Simulation summary

crystal; space group; case; method; remark; result; measured
RbScO2; P63/mmc; -3% biaxial strain in the (0001) plane; r2SCAN; -; cell volume per atom 13.9 Å3/atom; unstrained RbScO2 (P63/mmc): volume = 14.63 Å³/atom (diffraction)
Rb2CaH4; I4/mmm; -1% biaxial strain in the (110) plane; mBJ; doubtful; electron effective mass m* 1.03 m0; -
LiFeP; P4/nmm; -; r2SCAN; without LO-TO splitting; highest phonon wavenumber at q = 0 (without LO–TO splitting) 421 cm^-1; -
SnP2; P21/m; -; LDA; -; B0 36 GPa; -